Computed values

CuInMo2O8 in #12
functional: DFT (r2SCAN)
average volume per atom: 15.8 A^3/atom
observed: CuInMo2O8 (C2/c): volume 11.46 Å³/atom (diffraction)

YPO4 in #181
functional: DFT (r2SCAN)
magnetic moment per atom: 0.00 Bohr magnetons per atom

TiVCl6 in #148
functional: DFT (PBE)
formation energy: -1.41 eV atom⁻¹

Nb2PtC in #194
functional: DFT (r2SCAN)
formation energy: -0.61 eV atom⁻¹

Na3VO4 in #11
functional: DFT (r2SCAN)
average volume per atom: 13.4 A^3/atom

TlBOF2 in #62
functional: DFT (r2SCAN)
magnetic moment per atom: 0.00 Bohr magnetons per atom

CsMn4AsSe3 in #38
functional: hybrid DFT (HSE06)
highest magnetic moment on any atom: 4.29 μ_B
saturation magnetisation μ_0M_s: 0.00 T
energetic preference for ferromagnetism over the lowest-lying alternative ordering: -278 meV per magnetic atom

ZrVAs in I4/mmm
functional: DFT (PBE)
calculated density: 7.16 g/cm^3
decomposition energy (negative if stable): 7 meV atom⁻¹
cohesive energy of the solid: 5.70 eV atom⁻¹
electronic DOS g(EF): 0.67 per eV per atom

Cs2Ag2SnTe4 in P42/mcm
functional: DFT (PBE)
average volume per atom: 40.7 A^3/atom

V3CAs in #63
functional: r²SCAN+rVV10
average volume per atom: 11.9 A^3/atom
observed: volume 12.21 Å³/atom (diffraction)

BaPd2Pb2 in #129
functional: DFT (r2SCAN)
calculated Eg: 0.00 eV

Mg4TiGe3O12 in #146
functional: hybrid DFT (HSE06)
average volume per atom: 9.8 A^3/atom

CsCuF4 in #140
functional: DFT (PBE)
calculated direct band gap: 1.53 eV

MnHfO3 in R-3
functional: r²SCAN+U
formation energy: -3.10 eV atom⁻¹

Li2Co3F8 in #212
functional: r²SCAN+U
formation energy: -2.58 eV atom⁻¹

mcbirneyite (Cu3V2O8)
functional: DFT (r2SCAN)
formation energy: -1.71 eV atom⁻¹

LaMgNi in #62
functional: DFT (PBE)
calculated Eg: 0.00 eV

RuSiP3 in #2
functional: DFT (r2SCAN)
average volume per atom: 16.0 A^3/atom

NaLa2RuO6 in P21/c
functional: DFT (r2SCAN)
calculated density: 6.22 g/cm^3
decomposition energy (negative if stable): -40 meV atom⁻¹
cohesive energy of the solid: 5.87 eV atom⁻¹

EuH2B2O3 in P21
functional: DFT (r2SCAN)
remark: the magnetic order is undecided
magnetic moment per atom: 0.88 Bohr magnetons per atom

KPdI3 in #10
functional: r²SCAN+rVV10
magnetic moment per atom: 0.00 Bohr magnetons per atom

RbGaCrF4 in #8
functional: r²SCAN+U
magnetic moment per atom: 0.00 Bohr magnetons per atom

Tl3PS4 in #173
functional: DFT (r2SCAN)
O2 mass uptake (step 1): 6.2 %

Sr2NiMoO6 in #225
functional: r²SCAN+U
formation energy: -2.49 eV atom⁻¹
observed: Sr2NiMoO6 (I4/m): formation enthalpy -2418 kJ/mol (powder, 298.15 K, drop solution calorimetry)